compound	space group	case	theory	remark	result	experiment
MoCuNi₂	No. 119	-	r²SCAN	-	basal-plane resistivity due to electron-phonon scattering at room temperature 26.92 micro-ohm cm; c-axis resistivity due to electron-phonon scattering at room temperature 148.6 micro-ohm cm; λep 0.399; electron MFP at room temperature 2.895 nm	-
chalcopyrite BeGeN₂	-	biaxially strained by +0.8% in the (100) plane	TM	doubtful: the cell isn't fully relaxed	calculated energy band gap 3.06 eV	unstrained BeGeN2 (Pmc21): band gap = 4.9 eV (powder, diffuse reflectance)
LaIrCo₂	No. 12	-	vdW-DF-cx	-	volume 17.9 Å^3/atom	-
PbMg₃SSe₃	No. 25	-	GGA-PBEsol	without LO-TO splitting	highest optical phonon frequency at Γ 312 1/cm	-
MgPt₄AgSb	No. 123	-	GGA-PBEsol	-	mean density of states in a window of roughly ±0.2 eV centred on EF 0.270 states/eV per atom; isotropic shear modulus μ (Hill approximation) 59.82 GPa; modulus of elasticity (Hill average) 160.9 GPa; elastic modulus C11 231.1 GPa; elastic modulus C12 151.8 GPa; elastic modulus C13 143.5 GPa	-
SnReS₄	No. 160	-	rVV10	-	volume 20.8 Å^3/atom	-
HgZnSn₂P₄	No. 82	-	GGA-PBEsol	doubtful: the gap is so narrow that the bands may be inverted	hole effective mass (harmonic mean over directions) 0.060 mₑ	-
Sr2HfAlO6	Fm-3m	-	PET-OMAD-S (machine-learned potential)	-	min. optical phonon freq. at Γ (imag. as negative) -45.67 1/cm	-